{"formula": "antifluorite Mg2Sn", "sg": "Fm-3m", "xc": "OFR2", "shear modulus of a randomly oriented polycrystal [GPa]": 35.5, "aggregate Young's modulus [GPa]": 87.4, "Poisson's ratio of a randomly oriented polycrystal": 0.230, "C11 [GPa]": 94.4, "C12 [GPa]": 33.6, "C13 [GPa]": 33.6, "experiment": "shear modulus = 34.2 GPa (single crystal, isotropic average of measured single-crystal elastic constants), C11 = 82.4 GPa, C12 = 20.8 GPa (300 K)"}